DFT results

| Compound | Symmetry | System | expt. | Functional | Remark | Result |
|---|---|---|---|---|---|---|
| ordered AlP₀.₅As₀.₅ | R3m | (0001)-plane biaxial strain: +1% | - | PBEsol | - | static relative permittivity 11 |
| MnP-type palladium monogermanide | - | ε_[001] = -2.25%, uniaxial | - | PBE | - | calculated band gap E_g 0.0 eV |
| 4Hb-TaS2 | P63/mmc | on the lattice of TaSe2 | - | PBEsol | - | density of states within about 0.4 eV of the Fermi energy 0.558 states/eV per atom |
| iron indium oxide FeInO₃ | R32 | - | - | PBEsol+U | - | largest on-site spin moment 4.237 μ_B |
| Ru₂PtNiAl₄ intermetallic | R-3m | - | - | PET-OMat-S (machine-learned potential) | without LO-TO splitting | ω_max(Γ) 341 cm-1 |
| CdCuAsBr | - | sheet, same cell size and shape as CuZnAsBr | - | PBEsol | - | work function Φ 5.0 eV |
| CoNi3Si8 | I4/mmm | - | - | rev-vdW-DF2 | doubtful | density of states within about 0.4 eV of the Fermi energy 0.168 states/eV per atom |
| ditungsten nitride (W₂N) | R-3m | - | - | PBE | - | calculated band gap E_g 0.0 eV |
| hafnium niobium molybdenum nitride HfNb₂MoN₄ | Cm | ε_[001] = -0.75%, uniaxial | - | PET-MAD-S 1.6 (machine-learned potential) | - | V/N 11 Å3/atom |
| PdPb₂ intermetallic | I4/mcm | ε_[001] = -1.5%, uniaxial | unstrained PdPb2 (CuAl2 type, I4/mcm): a = 6.849, c = 5.833 Å (X-ray diffraction) | r2SCAN | - | cell length a 6.972 angstrom; c-axis length 5.818 angstrom; crystal density 12.23 g/cc; mean NN distance 2.962 angstrom; minimum distance from Pb to its nearest neighbors 2.989 angstrom; largest Pb–ligand distance in the first coordination shell 3.693 angstrom |
| calcium dicarbide-III | - | - | CaC2 (P-1): volume = 16.32 Å³/atom (diffraction) | PBEsol | - | V/N 16 Å3/atom |
| PbSn intermetallic | I-4m2 | 4 GPa | - | PBE | - | V/N 29 Å3/atom |
| diniobium pentoxide (Nb₂O₅) | I4/mmm | - | Nb2O5 (amorphous): band gap = 3.4 eV | PBE | - | calculated band gap E_g 1.1 eV |
| scandium aluminum gallium nitride Sc₂AlGa₃N₆ | Cm | 1.5 GPa | - | PBE | - | cell length a 9.424 angstrom; b lattice parameter 4.341 angstrom; c-axis length 6.294 angstrom; crystal density 5.381 g/cc; mean NN distance 2.008 angstrom |
| rutile iron difluoride | - | - | - | HSE06 | - | calculated band gap E_g 3.6 eV |
| anatase (titanium(IV) oxide) | - | ε_[110] = -2%, uniaxial | - | SCAN | - | energy relative to the unstrained structure 2.869 meV atom⁻¹; applied uniaxial stress (σ > 0 for tension) -3.529 GPa |
| CdPbS2 | P4/mmm | - | - | PBE | - | density of states within about 0.4 eV of the Fermi energy 0.299 states/eV per atom |
| zirconium niobium silicide ZrNbSi₄ | P2/c | - | - | PBEsol | - | Nb-site bond length averaged over the 10 nearest neighbours 2.745 angstrom |
| hafnium tin telluride HfSnTe₄ | I-4 | (001)-plane biaxial strain: +2.4% | - | PBE0@PBE | - | calculated direct band gap 1.945 eV |
| Pb₃Mg₂S₄Se | Imm2 | - | - | PET-OMat-S (machine-learned potential) | - | V/N 24 Å3/atom |
| aluminum orthoniobate (AlNbO₄) | P-4m2 | 20 GPa | - | PBE | - | min. optical phonon freq. at Γ (imag. as negative) -92.71 cm-1 |
| Si4C3Ge | P3m1 | - | - | LDA | doubtful: it includes the strain energy of another functional's geometry | enthalpy of formation 0.0 eV atom⁻¹ |
| titanium molybdenum sulfide TiMoS₄ | P-6m2 | same cell size and shape as WMoS₄ | - | PBE+D3(BJ) | - | K_0 57 GPa |
| iron niobium telluride FeNbTe₄ | Pm | under biaxial strain of +3% in the (001) plane, other dimensions fixed | - | rev-vdW-DF2 | doubtful | energy relative to the unstrained structure 16.36 meV atom⁻¹ |